{"formula": "Al₄InNAs₄", "sg": "Imm2, no. 44", "xc": "DFT-PBEsol", "remark": "doubtful: the gap is so narrow that the bands may be inverted", "electron effective mass m* [m0]": 0.08}
{"formula": "ZnGaAsS", "sg": "R3m, no. 160", "case": "+1.5% biaxial strain parallel to (0001)", "xc": "MACE-MPA-0 (machine-learned potential)", "mean atomic volume [A^3/atom]": 23}
{"formula": "Ti₄MoPd", "sg": "P4/mmm, no. 123", "xc": "EAM (force field)", "remark": "doubtful: the cell is unstable against strain in DFT", "elastic stiffness c44 [GPa]": 87.37, "ν (Hill average)": 0.350, "longitudinal acoustic velocity (polycrystalline average) [km s⁻¹]": 5.695, "polycrystalline shear wave velocity [km s⁻¹]": 2.733, "Debye temperature from elastic constants [K]": 356.1}
{"formula": "BePbSb2", "sg": "I-42d", "case": "-1% biaxial strain in the (100) plane", "xc": "AM05", "calculated bandgap [eV]": 0.0}
{"formula": "MgTe", "sg": "R3m, no. 160", "xc": "DFT-PBEsol", "mean atomic volume [A^3/atom]": 33, "experiment": "MgTe (P63mc): volume 32.42 Å³/atom (diffraction)"}
{"formula": "Zr₆C₂N", "sg": "P3̄1m, no. 162", "xc": "optB88-vdW", "D(E) averaged from about 0.2 eV below to about 0.2 eV above EF [states/eV per atom]": 0.940}
{"formula": "KRbZnSe₂", "sg": "Ima2, no. 46", "xc": "N12", "mean atomic volume [A^3/atom]": 31}
{"formula": "RuZn₂Al₆", "sg": "P6̄2m, no. 189", "xc": "HSEsol", "calculated bandgap [eV]": 0.0}
{"formula": "TiAlGe", "sg": "P6̄2m, no. 189", "xc": "PET-OMat-S (machine-learned potential)", "lowest optical-branch frequency at the BZ center (negative for an imaginary mode) [1/cm]": 104.3}
{"formula": "FrK4Br5", "sg": "Immm", "case": "+2.4% uniaxial strain along [010]", "xc": "DFT (r2SCAN)", "lowest optical-branch frequency at the BZ center (negative for an imaginary mode) [1/cm]": 25.74, "mean high-frequency relative permittivity": 2.444, "n_avg (long-wavelength limit, mean over directions)": 1.563}
{"formula": "Ba₃Pd₃Zn₃Ga₂Si", "sg": "Cm, no. 8", "xc": "PET-OMAD-S (machine-learned potential)", "bulk modulus B [GPa]": 51}
{"formula": "Mo₂RuNi", "sg": "I4/mmm, no. 139", "xc": "DFT-PBEsol", "orientation-averaged ρλ product [10⁻¹⁶ Ω m²]": 7.555, "ρλ perpendicular to the c-axis [10⁻¹⁶ Ω m²]": 6.868, "ρλ along the c-axis [10⁻¹⁶ Ω m²]": 9.444, "ν (Hill average)": 0.298, "longitudinal acoustic velocity (polycrystalline average) [km s⁻¹]": 6.554, "polycrystalline shear wave velocity [km s⁻¹]": 3.513}
{"formula": "AsNO", "sg": "Cc, no. 9", "case": "in the PNO lattice", "xc": "GW (G₀W₀@r²SCAN)", "calculated bandgap [eV]": 4.8}
{"formula": "ordered BaMg₂PSb₀.₅As₀.₅", "sg": "I4mm, no. 107", "xc": "SevenNet-l3i5 (machine-learned potential)", "modulus of rigidity (Hill average) [GPa]": 11.87, "isotropic Young's modulus in the Voigt–Reuss–Hill (VRH) scheme [GPa]": 32.07, "elastic stiffness c11 [GPa]": 66.48, "elastic stiffness c12 [GPa]": 22.11, "elastic stiffness c13 [GPa]": 22.56, "elastic stiffness c33 [GPa]": 55.59}
{"formula": "LaHfCu₂", "sg": "P4/mmm, no. 123", "xc": "PET-OMat-S (machine-learned potential)", "bulk modulus B [GPa]": 77}
{"formula": "TiVMoTe₆", "sg": "Cm, no. 8", "xc": "rVV10", "mean atomic volume [A^3/atom]": 27}
{"formula": "BaAs₂B₂O₇", "sg": "R32, no. 155", "case": "in the BaSb₂B₂O₇ lattice", "xc": "DFT-PBEsol", "calculated minimum vertical band gap [eV]": 4.170}
{"formula": "In₅Al₂As₄Bi₃", "sg": "R3m, no. 160", "xc": "DFT (r2SCAN)", "mean atomic volume [A^3/atom]": 31}
{"formula": "Al₂S₂Se", "sg": "C2/m, no. 12", "xc": "r²SCAN+D3(BJ)", "hole effective mass (harmonic mean over directions) [m0]": 0.656}
{"formula": "TaMo₃Au₂", "sg": "Amm2, no. 38", "xc": "hybrid DFT (HSE06)", "ΔHf [eV atom⁻¹]": 0.1}
{"formula": "Cu2AlGa3O8", "sg": "R-3m", "xc": "MACE-MPA-0 (machine-learned potential)", "remark": "without LO-TO splitting", "top zone-centre optical mode [1/cm]": 604}
{"formula": "Li₄Co", "sg": "I4/m, no. 87", "xc": "DFT (r2SCAN)", "ΔHf [eV atom⁻¹]": 0.2}
{"formula": "CsAlBiH", "sg": "P3m1, no. 156", "xc": "hybrid DFT (HSE06)", "mean atomic volume [A^3/atom]": 30}
{"formula": "SrB₂PtO₆", "sg": "R3̄, no. 148", "case": "external pressure of 4 GPa", "xc": "hybrid DFT (HSE06)", "calculated minimum vertical band gap [eV]": 4.306}